DFT (PBEsol) predicts that Cr1 Fe2 Ta4 V1 (P4/mmm) has a volume of 14 Å³ per atom. HSE06 hybrid DFT gives chalcopyrite CuAlTe₂ a computed widest gap near the Fermi level of 2.246 eV and a computed gap between filled and empty levels of 2.246 eV. Measurements on it find a band gap of 2.06 eV. HSE06 hybrid DFT predicts that the point defect Nb_Y in M'-type YTaO₄ (1 in 4) has a computed widest gap near the Fermi level of 3.247 eV, a computed gap between filled and empty levels of 1.767 eV, a net spin moment of the cell of 2 μB and a largest spin moment on one atom of 1.511 μB. As measured, YTaO4 (P2/c) has an optical gap of 5.1 eV (at an unstated temperature, from absorption and luminescence, on a powder). HISS gives a neutral Y interstitial in Mg3Y3PdAuCu (P3) (27-atom cell) (remark: doubtful: a label or description may not fit the structure that was computed) a density of states within about 0.4 eV of the Fermi level of 0.532 states/eV per atom. r2SCAN meta-GGA gives Sb6 Se3 Te1 (Pm) a mean distance from Te to its 6 nearest neighbours of 3.258 Å and a mean distance from Se to its 6 nearest neighbours of 3.164 Å. HSE06 hybrid DFT gives CoAuIn (P3m1) a computed band gap of 0.0 eV. HSE06 hybrid DFT gives a Cr1 Mo2 N4 V1(112̄0) slab (P3m1) (5.5 Å film) a work function of 4.1 eV. PET-MAD-S 1.6 (machine-learned potential) gives Mo1 Nb1 Ta1 W1 (F4̄3m) a shear modulus (Hill average) of 64.10 GPa, a Young's modulus (Hill average) of 170.2 GPa, an elastic constant C11 of 249.9 GPa, an elastic constant C12 of 121.4 GPa, an elastic constant C44 of 64.00 GPa and a Poisson's ratio (Hill average) of 0.327. Measurements on Mo1 Nb1 Ta1 W1 (Im-3m) find a Young's modulus of 220 GPa (296 K, from compression stress-strain curve, compression test). PET-OMat-S (machine-learned potential) predicts that Sc2 Se3 (P2₁/m) (remark: without LO-TO splitting) has a top optical phonon of 299 cm⁻¹. r2SCAN meta-GGA gives Co4 Cu3 Ni6 Pt1 (P1) a volume of 11 Å³ per atom. DFT (PBEsol) predicts that Fe1 Si2 Ti2 (P4/mbm) has a transverse speed of sound in a polycrystal of 4.662 km/s and an elastic Debye temperature of 646.0 K. MACE-MPA-0 (machine-learned potential) predicts that N5 O1 Zr6 (C2/m) has a shear modulus (Hill average) of 109.7 GPa, a Young's modulus (Hill average) of 284.0 GPa, a Poisson's ratio (Hill average) of 0.294, a longitudinal speed of sound in a polycrystal of 7.285 km/s, a transverse speed of sound in a polycrystal of 3.933 km/s and an elastic Debye temperature of 565.3 K. BLYP predicts that Co3 Cu2 Ni1 (Pm) has a net moment of 0.9 μB per atom. HSE06 hybrid DFT predicts that the point defect Sb_W in bcc W (1 in 32) has a density of states within about 0.4 eV of the Fermi level of 0.342 states/eV per atom. HSE06+D3(BJ) predicts that Pd1 Pt1 S8 Sn2 (P1̄) has an energy of formation of -0.5 eV per atom. r2SCAN meta-GGA gives Ag substituting for Mg (site 1 of 2) in MgHgS2 (P1) (1 in 8) a lattice constant a of 4.118 Å, a lattice constant b of 7.039 Å, a lattice constant c of 7.111 Å, a mean distance from the doped site to its 4 nearest neighbours of 2.513 Å and a change in volume per atom of 0.174 %. DFT-LDA predicts that the point defect Ge_Ga in Ga6 La1 Y2 (P3̄1m) (1 in 18) (remark: doubtful: it includes the strain energy of another functional's geometry) has a substitution energy of -0.2 eV. HSE06 hybrid DFT gives the point defect Pb_Bi in Bi1 F6 Mo1 (R3̄) (1 in 4) a computed widest gap near the Fermi level of 2.588 eV, a computed gap between filled and empty levels of 0.000 eV, a net spin moment of the cell of 11 μB and a largest spin moment on one atom of 2.621 μB. SOGGA11-X predicts that the point defect Ca_Mo in 2H-MoSe₂ (12.5% Ca) has a largest spin moment on one atom of 0.523 μB. MACE-MPA-0 (machine-learned potential) predicts that the point defect Mgᵢ× in In3 Mg2 Ni3 (P6₃/mcm) (32-atom cell, from the pure elements) has a defect formation energy of 0.0 eV. DFT (PBEsol) predicts that a Hf2 Rh3 Zr3(100) slab (Immm) (5.1 Å film) has a mean distance to the nearest neighbour of 2.611 Å, a distance between the film's outermost nuclei of 3.420 Å and a shortest distance between two atoms of 2.515 Å. r2SCAN meta-GGA predicts that Mo3 Pd13 (Amm2) has a lattice constant a of 7.643 Å, a lattice constant b of 7.918 Å and a lattice constant c of 7.887 Å. optB88-vdW gives the point defect Pt_Si in O2 Si1 (P6₃22) (1 in 12) (remark: doubtful: it includes the strain energy of another functional's geometry) a substitution energy of 11.1 eV. DFT-LDA gives Cd8 Se1 Te7 (Pmm2) (remark: doubtful: it includes the strain energy of another functional's geometry) an energy of formation of -0.3 eV per atom. SOGGA predicts that SnPtTa4S12 (P-1) has a density of states within about 0.4 eV of the Fermi level of 0.215 states/eV per atom. PET-OMAD-S (machine-learned potential) gives Ag2 Ga1 Sn1 Sr1 (Imm2) a bulk modulus of 57 GPa. r2SCAN meta-GGA gives an Ir1 Mg1 Sc2(110) slab (Fm3̄m) (4.7 Å film) a density of states within about 0.2 eV of the Fermi level of 1.302 states/eV per atom. MS2 predicts that A15 Nb3Ge (Pm-3n) has a density of states within about 0.4 eV of the Fermi level of 1.094 states/eV per atom. r2SCAN meta-GGA predicts that the point defect V_Ba× in Ba2 Mg17 (R3̄m) (38-atom cell, Ba-rich) has a defect formation energy of 2.9 eV. r2SCAN meta-GGA gives a Sb1 U1(001) slab (Fm3̄m) (15.2 Å film) a surface energy of 0.8 J/m². SevenNet-l3i5 (machine-learned potential) gives PtAgCu2Al6 (Cm) a volume of 16 Å³ per atom. r2SCAN meta-GGA predicts that the point defect V_La× (site 1 of 2) in La2 Mg1 Y1 (I4̄m2) (36-atom cell) has a density of states within about 0.4 eV of the Fermi level of 1.416 states/eV per atom.